First-principles data

| crystal | symmetry | theory | remark | maximum zone-center phonon frequency (no LO-TO splitting) [cm-1] | lab value |
|---|---|---|---|---|---|
| spinel ZnCo2O4 | - | B3LYP | without LO-TO splitting | 726 | ZnCo2O4 (spinel, Fd-3m): highest zone-centre phonon 686.31 cm⁻¹ (A1g, highest Raman mode, cation-disordered electrodeposited film, Raman spectroscopy) |
| rutile MgF2 | No. 136 | GGA-PBEsol | without LO-TO splitting | 500 | highest zone-centre phonon 515 cm⁻¹ (polarized Raman scattering at room temperature) |
| zinc-blende AlN | - | MS2 | without LO-TO splitting | 665 | AlN (F-43m): highest zone-centre phonon 646 cm⁻¹ (film, infrared spectroscopic ellipsometry) |
| alpha-Na2IrO3 | - | PET-OMat, harmonic, on a structure that the potential relaxed and DFT didn't | without LO-TO splitting | 546 | - |
| delafossite CuGaO2 | - | vdW-DF-cx | without LO-TO splitting | 701 | highest zone-centre phonon 729 cm⁻¹ (rhombohedral delafossite, Raman spectroscopy) |
| rhombohedral Sn4As3 (tin arsenide) | No. 166 | vdW-DF-cx | without LO-TO splitting | 165 | Sn4As3 (R3m): highest zone-centre phonon 178 cm⁻¹ (single crystal, polarized Raman) |
| rock-salt SnTe | Fm-3m | RPBE | negative for an imaginary frequency, so the structure is unstable in this method; without LO-TO splitting | -55 | zone-centre TO phonon 3.2 meV (rock salt, 4 K) |
| monoclinic GaTe | - | vdW-DF-cx | without LO-TO splitting | 275 | highest zone-centre phonon 283.8 cm⁻¹ (monoclinic, angle-resolved polarized Raman) |
| tetragonal BaMoO4 | - | HSE06+D3 | without LO-TO splitting | 946 | highest zone-centre phonon 892 cm⁻¹ (spontaneous Raman) |
| zircon-type LuVO4 | I41/amd | PBE+U | without LO-TO splitting | 882 | highest zone-centre phonon 901 cm⁻¹ (Raman) |
| scheelite-type CaMoO4 | - | DFT-LDA | without LO-TO splitting | 890 | highest zone-centre phonon 879 cm⁻¹ (spontaneous Raman) |
| antifluorite Mg2Si | - | AM05 | without LO-TO splitting | 281 | highest zone-centre phonon 267 cm⁻¹ (at 300 K) |
| wurtzite ZnO | P63mc | revTPSS | without LO-TO splitting | 523 | highest zone-centre phonon 552 cm⁻¹ (the silent B1 mode, at 10 K, by inelastic neutron scattering, on a single crystal) |
| rock-salt BaO | Fm-3m | LAK | without LO-TO splitting | 107 | highest zone-centre phonon 146 cm⁻¹ (infrared TO mode) |
| alpha-KLuW2O8 | - | PBEsol, harmonic, on the crystal relaxed again in that | without LO-TO splitting | 921 | - |
| Ba2CuTeO6 | C2/m | rev-vdW-DF2 | without LO-TO splitting | 638 | - |